HSE12s predicts that the NaLi4NBr2 (11-20) surface (space group R-3m, rhombohedral) (film 3.8 angstroms in thickness) has a theoretical smallest direct gap of 2.099 eV.
PBEsol gives the (11-20) surface of Zr3N4 (space group R-3m) (3.4 Å film) a theoretical smallest direct gap of 1.238 eV. In experiments on bulk Zr3N4 (cubic Th3P4 type, I-43d), the band gap is 1.6 eV (direct; spectroscopy combined with theory, soft X-ray spectroscopy).
HSE06 predicts that the Ti2Te3 (001) surface (space group C2/m, monoclinic) (film 17.3 angstroms in thickness) has a theoretical smallest direct gap of 0.446 eV.
HSE06 gives a (001) film of CaSn2Te3 (about 13 Å thick ({110} on the underlying cubic axes), with Se for the outermost Te) a theoretical smallest direct gap of 1.133 eV.
GW (G0W0 from r²SCAN) predicts that the CaMgGe (100) surface (space group Pnma, orthorhombic) (film 7.4 angstroms in thickness) has a theoretical smallest direct gap of 0.299 eV.
HSEsol predicts that a sheet of ordered W0.5Mo0.5S2 (space group Cmm2, orthorhombic) (number of layers: 3) has a theoretical smallest direct gap of 2.170 eV. As measured, bulk W0.5Mo0.5S2 (alloy, P63/mmc) has a smallest direct gap of 1.85 eV (photoluminescence).
HSEsol predicts that ordered SrSe0.8Te0.2 (space group I4/m, tetragonal) has a theoretical smallest direct gap of 3.164 eV and a directional harmonic mean hole mass ⟨1/mh*⟩⁻¹ of 0.415 m0.
PBEsol predicts that the NaCuZrTe3 (001) surface (space group Pnma, orthorhombic) (film 16.3 angstroms in thickness) has a theoretical smallest direct gap of 0.218 eV.
BEEF-vdW gives magnesium monoxide (MgO) (space group P6_3mc, hexagonal) a theoretical smallest direct gap of 3.624 eV. As measured, MgO (Fm-3m) has a band gap of 7.8 eV.
r²SCAN+D3(BJ) gives a (001) slab of discandium trisulfide (Sc2S3) (space group Fddd, orthorhombic) (film 21.8 angstroms in thickness) a theoretical smallest direct gap of 1.510 eV. As measured, bulk Sc2S3 (Fddd) has a band gap of 2.78 eV.
HSE06 predicts that the AgCuHgSiS4 (100) surface (space group I-4, tetragonal) (film 8.3 angstroms in thickness) has a theoretical smallest direct gap of 0.702 eV.
HSE06+D3(BJ) predicts that a sheet of PtSn2Nb2S10 (space group Cm, monoclinic) (layer count 1) has a theoretical smallest direct gap of 0.456 eV.
r²SCAN+rVV10 predicts that a sheet of GeO (space group Pmn21) (2 layers) has a theoretical smallest direct gap of 2.657 eV.
HSE12 predicts that the (110) surface of Zn2PAt (space group I-42d) (4.2 Å film) has a theoretical smallest direct gap of 3.430 eV.
HSEsol gives the (001) surface of Cs2CaF4 (space group I4/mmm) (7.4 Å film) a theoretical smallest direct gap of 6.879 eV.
PBEsol predicts that a (001) slab of bismuth oxyselenide (Bi2O2Se) (space group C2/c, monoclinic) (film 8.6 angstroms in thickness) has a theoretical smallest direct gap of 1.878 eV.
HISS gives the (11-20) surface of Mg2SeTe (space group R-3m) (6.0 Å film) a theoretical smallest direct gap of 0.922 eV.
PBEsol gives a (010) slab of silver antimony ditelluride (AgSbTe2) (space group C2/m, monoclinic) (film 4.3 angstroms in thickness) a theoretical smallest direct gap of 0.719 eV.
PBEsol+D3 gives ordered Ga0.5Al0.5P0.5As0.5 (space group P3m1, trigonal) a theoretical smallest direct gap of 1.095 eV.
AM05 gives a (110) slab of strontium orthogermanate (Sr2GeO4) (space group P2_1/m, monoclinic) (film 7.9 angstroms in thickness) a theoretical smallest direct gap of 2.891 eV.
HSE06 gives the (010) surface of GaAlTe3 (space group Cc) (12.6 Å film) a theoretical smallest direct gap of 1.711 eV.
HSE06 gives the ordered In0.75Ga0.25P0.5Sb0.5 (11-20) surface (space group R3m, rhombohedral) (film 6.5 angstroms in thickness) a theoretical smallest direct gap of 1.111 eV.
HSE06 gives a (100) film of SrTiN2 (thickness of about 10 Å, with substitution of the outermost Ti by Zr) a theoretical smallest direct gap of 2.111 eV.
r2SCAN gives the SrCuBiS3 (010) surface (space group P2_1/m, monoclinic) (film 5.9 angstroms in thickness) a theoretical smallest direct gap of 0.864 eV.